DFT results

Calculations on monoclinic InAl₂Cl₅F₂ in C2/m, No. 12 with r2SCAN+rVV10 yield a ρ of 3.21 g cm⁻³, an E_hull (compound itself excluded from the hull) of 53 meV/atom and an E_coh of 4.05 eV atom⁻¹.
Calculations on tetragonal Si₇C in I-42m, No. 121 with DFT (PBE) yield a net magnetic moment μ of 0.00 μ_B/atom.
With r2SCAN meta-GGA, we obtain for orthorhombic CoRhGe₂ in Pmn2₁, No. 31 a bulk modulus B of 160 GPa.
As measured, CeAgGe (P63mc) has a volume of 22.98 Å³/atom (diffraction). With r2SCAN meta-GGA, we obtain for hexagonal CeAgGe in P6₃mc, No. 186 a mean atomic volume of 23.1 Å3/atom.
Calculations on orthorhombic K₂BiNbO₆ in Ima2, No. 46 with evGW0 yield a computed band gap E_g of 1.03 eV.
With r2SCAN meta-GGA, we obtain for LiMg3Au2 in P4mm a net magnetic moment μ of 0.00 μ_B/atom.
Calculations on Heusler HoPd₂Sb with r2SCAN meta-GGA (remark: 4f moments left out) yield a net magnetic moment μ of 0.00 μ_B/atom.
With r2SCAN meta-GGA, we obtain for rhombohedral KCuZr₂S₄ in R-3m, No. 166 a ρ of 4.39 g cm⁻³, an E_hull (compound itself excluded from the hull) of 152 meV/atom, an E_coh of 4.96 eV atom⁻¹ and an electronic DOS g(E_F) of 0.38 per eV per atom.
With r2SCAN+rVV10, we obtain for tetragonal Mn₂Ni₂Ga in I4/mmm, No. 139 a site magnetic moment (max.) of 3.57 μ_B, a volume magnetization μ_0M of 0.00 T, an abs(P(E_F)) of 0.0 % and an energy by which FM order is favored over the best competing order of -286 meV per magnetic atom.
With r2SCAN+U, we obtain for cubic calcium orthogermanate (Ca₂GeO₄) in Fd-3m, No. 227 an enthalpy of formation of -2.74 eV atom⁻¹.
Calculations on Cs2Cu4ClF11 in P21 with r2SCAN meta-GGA yield a computed band gap E_g of 0.39 eV.
With r2SCAN+rVV10, we obtain for rock salt americium monotelluride a computed band gap E_g of 0.00 eV.
Experiment gives Na3AlP2 (Ibam) a density of 1.94 g/cm³ (orthorhombic, calculated from X-ray cell). Calculations on orthorhombic Na₃AlP₂ in Ibam, No. 72 with r2SCAN+rVV10 yield a ρ of 1.99 g cm⁻³, an E_hull (compound itself excluded from the hull) of -62 meV/atom and an E_coh of 3.01 eV atom⁻¹.
When Fe3O4 (Fd-3m) is measured, the formation enthalpy is -1118.4 kJ/mol. Calculations on Fe3O4 in Cm with r2SCAN+U yield an enthalpy of formation of -1.63 eV atom⁻¹.
Calculations on trigonal Li₂Si₃C₃ in P3m1, No. 156 with r2SCAN meta-GGA yield a shear modulus G of 53 GPa and a Young's modulus E of 125 GPa.
Calculations on orthorhombic Rb₂NaOsO₆ in Fmm2, No. 42 with r2SCAN meta-GGA yield a mean atomic volume of 15.4 Å3/atom.
Calculations on LiZnSb in F-43m with HSE06 hybrid DFT yield a computed smallest direct gap of 1.59 eV.
Calculations on NiI2 in P-3m1 with r2SCAN+rVV10 yield a mean atomic volume of 29.3 Å3/atom.
When GeSe2 (amorphous) is measured, the optical gap is 2.25 eV. With DD-r2SCANH with spin-orbit coupling, we obtain for cristobalite-like germanium diselenide in I-42d, No. 122 a computed band gap E_g of 2.75 eV.
With r2SCAN meta-GGA, we obtain for orthorhombic TiTa₃BeB in Aem2, No. 39 a computed band gap E_g of 0.00 eV.
Calculations on β-Li3PO4 in Pmn21 with AFQMC on cohesion (against r2SCAN) yield an auxiliary-field quantum Monte Carlo correction to the cohesive energy of 0.03 eV atom⁻¹.
With scattering in proportion to the density of states in r2SCAN, we obtain for tetragonal K₂CuAlP₂ in P4₂/m, No. 84 (temperature: 300, doping: 20) a S (n-type, 10²⁰ cm⁻³, 300 K, τ ∝ 1/DOS) of -83 μV K⁻¹ and a Seebeck coefficient at 300 K and a hole concentration of 10²⁰ cm⁻³ (scattering rate proportional to the DOS) of 103 μV K⁻¹.
Calculations on Cs2Ba(O2)2 in Fddd with r2SCAN meta-GGA yield a ρ of 4.32 g cm⁻³ and an E_coh of 3.65 eV atom⁻¹.
Calculations on tolovkite (IrSbS) in P213 with r2SCAN with spin-orbit coupling yield a r2SCAN spin splitting at the valence band maximum of 238 meV, a r²SCAN spin-splitting energy ΔE at the CBM of 72 meV and a valley splitting Δ_v of the valence band edge at the r²SCAN level of 0.000 meV.